Task: estimate the r2SCAN result for orthorhombic W2Ru5Ni (space group Amm2, #38) (+2% biaxial strain in the (001) plane).
Answer: length of lattice vector a 4.385 Å, lattice constant b 5.551 Å, unit-cell parameter c 9.215 Å, density 13.79 g/cm^3, mean nearest-neighbour (NN) spacing 2.659 Å and shortest Ni–neighbor distance in the first coordination shell 2.669 Å

Task: estimate the r2SCAN result for tetragonal W2N (space group P42/mnm, #136) (on the lattice of Ti2N).
Answer: DOS near E_F (about ±0.2 eV) 0.474 states/eV per atom

Task: estimate the AM05 result for CoNi2Al3 (space group P-3m1).
Answer: ΔE_f -0.6 eV/atom

Task: estimate the r2SCAN result for cubic VFe2Al (space group Fm-3m, #225) (-0.5% biaxial strain in the (001) plane).
Answer: density 7.004 g/cm^3, mean nearest-neighbour (NN) spacing 2.444 Å, shortest Fe–neighbor distance in the first coordination shell 2.444 Å, maximum distance from Fe to its first-shell neighbors 2.444 Å and ε_⊥ (normal to the (001) plane) 0.286 %

Task: estimate the rVV10 result for C18H16N4O2 (space group P-1) (at 6 GPa).
Answer: electron effective mass 4.00 m₀

Q: What does PET-OMat-S (machine-learned potential) give for monoclinic ScAgV2O7 (space group C2, #5) (-0.8% uniaxial strain along [100])?
A: The total energy per atom referenced to zero strain is 0.234 meV atom⁻¹ and the uniaxial normal stress (compression negative) is -0.651 GPa.

Task: estimate the r²SCAN+D3(BJ) result for orthorhombic C6H3I3 (space group P212121, #19).
Answer: average volume per atom 19 A^3/atom
When it is measured, the volume is 18.62 Å³/atom (161 K, diffraction).

Task: estimate the PBEsol result for hexagonal TaCuSi (space group P63/mmc, #194).
Answer: B_0 203 GPa

Q: What does HSE06 give for monoclinic B6As5Sb (space group Pm, #6) (-2% biaxial strain in the (100) plane)?
A: The electron effective mass is 0.29 m₀.

Q: What does r2SCAN give for cubic Pb6SiO8 (space group F-43m, #216)?
A: The electron effective mass is 0.46 m₀.

Q: What does r2SCAN give for CePt2Al3 (space group P6/mmm)?
A: The average volume per atom is 18 A^3/atom.

Q: What does HSE06 give for trigonal Cd2Mg2SeTe3 (space group P3m1, #156)?
A: The calculated electronic band gap is 2.0 eV.